{"compound": "LaFe2Si2", "space_group": "I4/mmm", "method": "HSE06", "mean density of states in a window of roughly ±0.2 eV centred on EF [states/eV per atom]": 0.285}
{"compound": "Pd2CuSn", "space_group": "I4/mmm", "method": "MACE-MPA-0 (machine-learned potential)", "polycrystalline shear modulus in the Voigt-Reuss-Hill approximation [GPa]": 42.40, "polycrystalline Young's modulus (Hill) [GPa]": 114.7, "C11 [GPa]": 169.6, "C12 [GPa]": 94.96, "C13 [GPa]": 118.8, "C33 [GPa]": 167.3}
{"compound": "Ti5Te", "space_group": "Cmmm", "system": "at 16 GPa", "method": "PBEsol", "V/N [Å³ per atom]": 15.3}
{"compound": "TiZrCrMo3", "space_group": "R3m", "method": "HISS", "V/N [Å³ per atom]": 16.4}
{"compound": "YMn2Si2", "space_group": "I4/mmm", "system": "on the lattice of ScMn2Si2", "method": "PBEsol", "frequency of the lowest Γ-point optical mode (negative values denote imaginary frequencies) [1/cm]": 193.6}
{"compound": "rock-salt tin monophosphide", "method": "r²SCAN", "V/N [Å³ per atom]": 21.4}
{"compound": "PtRuCuAl", "space_group": "P4_2/mmc", "method": "r²SCAN", "magnetic moment [μB/atom]": 0.24}
{"compound": "β-gallium oxide", "system": "-1.2% biaxial strain in the (100) plane", "method": "PBEsol", "ΔE vs. the undeformed cell [meV/atom]": 2.286, "average of the two in-plane principal stresses (tension taken as positive) [GPa]": -2.875}
{"compound": "Ca2RhAgGa", "space_group": "Imm2", "method": "r²SCAN", "formation energy from the elements [eV atom⁻¹]": -0.52}
{"compound": "Sr6Ag3Al2Sn", "space_group": "C2", "method": "rMS-RPBEl", "remark": "doubtful: it relaxed to a cell whose proportions differ from the given one's by over 8%", "calculated energy band gap [eV]": 0.00}
{"compound": "In4AlN2As3", "space_group": "R3m", "system": "on the lattice of Ga4AlN2As3", "method": "PBEsol", "remark": "without LO-TO splitting", "highest-frequency Γ mode without LO–TO splitting [1/cm]": 605}
{"compound": "HfZr2N", "space_group": "Immm", "method": "PBEsol", "frequency of the lowest Γ-point optical mode (negative values denote imaginary frequencies) [1/cm]": 129.9}
{"compound": "SrMgScPt2", "space_group": "I-4m2", "method": "r²SCAN", "frequency of the lowest Γ-point optical mode (negative values denote imaginary frequencies) [1/cm]": 89.85}
{"compound": "rock-salt calcium oxide", "space_group": "Fm-3m", "system": "-1.5% uniaxial strain along [110]", "method": "r²SCAN", "V/N [Å³ per atom]": 13.8, "lab value": "unstrained CaO (Fm-3m): volume 13.97 Å³/atom (293 K, diffraction)"}
{"compound": "GdCuOSe", "space_group": "P4/nmm", "system": "+0.75% uniaxial strain along [100]", "method": "r²SCAN", "max. atomic spin moment ms [μ_B]": 6.912, "ΔE vs. the undeformed cell [meV/atom]": 0.439, "longitudinal stress in uniaxial tension (+) or compression (−) [GPa]": 1.124}
{"compound": "ordered In0.75Al0.25Bi", "space_group": "P-43m", "method": "r²SCAN", "remark": "without LO-TO splitting", "highest-frequency Γ mode without LO–TO splitting [1/cm]": 259}